ZrCrTl (P63/mmc) / DFT-PBE / enthalpy of formation 0.23 eV atom⁻¹
CuFeSe2 (P3m1) / MS2 / calculated band gap 0.00 eV
Pt2TlS3 (platinum thallium sulfide) (P-3m1, #164), -1.5% biaxial strain in the (0001) plane / SevenNet-l3i5 (machine-learned potential) / volume 22.9 A^3/atom
NbC (P-6m2) / DFT-PBEsol / DOS near E_F (about ±0.2 eV) 0.806 states/eV per atom / Fermi-surface average of v_F 3.709 10⁵ m/s / Voigt–Reuss–Hill shear modulus 105.7 GPa / modulus of elasticity (Hill average) 282.4 GPa / elastic constant C11 478.2 GPa / elastic constant C12 178.9 GPa [measured: NbC (Fm-3m): shear modulus 198 GPa (room-temperature experiment of Brown et al. 1966), Young's modulus 580 GPa]
Sr2H2ClBr (P4mm, #99), at 4 GPa / GLLB-SC / calculated band gap 6.42 eV
magnesite (MgCO3) / PBE+U / calculated direct gap E_g,dir 5.639 eV
AgPSe2 (C2/m, #12) / rSCAN (remark: doubtful: it includes the strain energy of another functional's geometry) / enthalpy of formation -0.05 eV atom⁻¹
In4PAs2Sb (Amm2), -1.6% uniaxial strain along [010] / DFT-PBE / length of lattice vector a 4.415 Å / b 8.713 Å / lattice constant c 12.58 Å / density ρ 5.227 g/cm^3 / average nearest-neighbor distance ⟨d_NN⟩ 2.648 Å / shortest In–neighbor distance in the first coordination shell 2.607 Å